At the DFT-r2SCAN level, strontium iron nitride (SrFeN) (Cmcm) shows a formation energy from the elements of -0.49 eV per atom.
According to r2SCANh, Ni3TeO6 (R3) has a formation energy from the elements of -1.36 eV per atom. Experimentally, it has a formation enthalpy of -1265 kJ/mol (powder, 298 K, transpiration vapour pressure).
According to DFT-r2SCAN, Li3Mn4O7 (R3) has a stabilization energy of the lowest collinear or noncollinear state relative to the ferromagnet of 26 meV per magnetic atom.
At the r2SCAN+D4 level, S2F2 (C2) shows a formation energy from the elements of -0.95 eV per atom.
At the r2SCAN+rVV10 level, potassium thallium lead sulfide (KTlPb2S3) (C2/m) shows a formation energy from the elements of -0.72 eV per atom.
At the DFT-PBE level, Li3Ho2Bi3 (R-3m) (remark: 4f moments left out) shows a net magnetization of 0.00 Bohr magnetons per atom.
At the r2SCAN+rVV10 level, tantalum tungsten telluride (Ta3WTe2) (Pmma) shows a formation energy from the elements of -0.16 eV per atom.
At the DFT-r2SCAN level, CrFeP2 (Pmn21) shows a mean atomic volume of 12.3 Å³ per atom.